Computed values

According to GFN1-xTB (tight binding), hexagonal ordered Si$_{0.5}$Ge$_{0.5}$ (#186) (-4.5% equibiaxial strain in (11$\bar{2}$0), other strain components zero) has a wavenumber of the lowest-lying optical phonon at the Brillouin zone centre (negative if imaginary) of 37.74 cm⁻¹.

According to PBE+D3(BJ), trigonal ordered Ga$_{0.5}$Al$_{0.5}$P (#156) (uniaxial strain ∥ [0001]: -0.5%) has a volume per atom of 20 Å³ per atom.

At the GGA-PBE level, orthorhombic NiPdPtFe (#47) shows a magnetic moment of 1.2 Bohr magnetons per atom.

At the MACE-MPA-0 (machine-learned potential) level, W3C (Pnma) (-0.8% biaxial strain in the (010) plane) shows a volume per atom of 13 Å³ per atom.

At the GGA-PBEsol level, hexagonal GaInSc$_2$O$_6$ (#187) (P = 3 GPa) shows a volume per atom of 12 Å³ per atom.

At the r²SCAN level, Nb3Sb (Pm-3n) shows an average DOS within approximately ±0.2 eV of the Fermi level of 0.543 states/eV per atom.

According to PET-OMat-S (machine-learned potential), monoclinic ordered Ge$_{0.5}$Si$_{0.5}$O$_2$ (#4) (uniaxial strain ∥ [100]: +1%) has a volume per atom of 16 Å³ per atom.

According to revPBE+SOC, hcp La (P63/mmc) has an average DOS within approximately ±0.2 eV of the Fermi level of 1.714 states/eV per atom and a mean magnitude of the group velocity on the Fermi surface of 3.771 10⁵ m/s.

According to GGA-PBEsol, tetragonal SnAl$_2$BaO$_6$ (#123) (P = 1.5 GPa) has a volume per atom of 11 Å³ per atom.

According to PW91, cubic SRO (#221) has an average DOS within approximately ±0.2 eV of the Fermi level of 0.553 states/eV per atom, a near-E$_F$ spin polarization of 3.91 % and a largest atomic spin magnetic moment of 0.912 μ_B. Experimentally, SrRuO3 (Pnma) has an ordered moment of 1.4 μB (for Ru, neutron powder diffraction).

According to GGA-PBE, orthorhombic Ga$_2$NbTi (#47) ((001) biaxial strain, ε = -0.75%) has an average DOS within approximately ±0.2 eV of the Fermi level of 0.520 states/eV per atom, a mean magnitude of the group velocity on the Fermi surface of 4.647 10⁵ m/s, a strain energy of 1.264 meV per atom and a mean biaxial stress (tension positive) of -1.908 GPa.

At the LDA level, orthorhombic ordered Sn$_{0.5}$Ge$_{0.1}$Si$_{0.4}$ (#44) (remark: doubtful: the gap is so narrow that the bands may be inverted) shows an average electron effective mass of 0.12 m₀.